Computed values

Within DFT-LDA, PbTe (lead telluride) (Fm-3m) (at 4 GPa) is found to have a V/N of 30 Å^3/atom. In the lab, PbTe (Fm-3m) at ambient pressure shows a volume of 29.18 Å³/atom (diffraction). Within SevenNet-0 (machine-learned potential), Ir (-0.75% biaxial strain in the (111) plane) is found to have a strain energy E_s of 2.031 meV/atom and an average of the two in-plane principal stresses (tension taken as positive) of -3.055 GPa. Within HSE06@PBE, cassiterite (SnO2) (+1.5% biaxial strain in the (001) plane, other dimensions held) is found to have a calculated bandgap energy of 2.1 eV. In the lab, SnO2 (P42/mnm) shows a band gap of 3.6 eV (n-type). Within PBE+D3(BJ), MoReSe4 (molybdenum rhenium selenide) (P-6m2) (at 2 GPa) is found to have a DOS within ~0.2 eV of E_F of 0.511 states/eV per atom. Within MACE-MPA-0 (machine-learned potential), TiPt2CoSi4 (titanium platinum cobalt silicide) (Pm) (-0.75% uniaxial strain along [010]) is found to have a V/N of 14 Å^3/atom. the Ni-Mn-Hg compound Ni2MnHg (Fm-3m) (on the lattice of Ni2MnIn) was studied in DFT (PBE), where its DOS within ~0.2 eV of E_F equals 0.666 states/eV per atom, its Fermi-surface average of v_F equals 4.293 10⁵ m/s, its spin polarization near E_F equals -38.09 % and its maximum spin magnetic moment on a single atom equals 3.608 μ_B. WMoN2 (P3m1) (-0.8% biaxial strain in the (0001) plane) was studied in DFT (PBE), where its DOS within ~0.2 eV of E_F equals 0.351 states/eV per atom, its strain energy E_s equals 3.446 meV/atom and its average of the two in-plane principal stresses (tension taken as positive) equals -6.146 GPa. Pb4SSeTe2 (P2/m) was studied in PET-MAD-S 1.6 (machine-learned potential), where its V/N equals 32 Å^3/atom.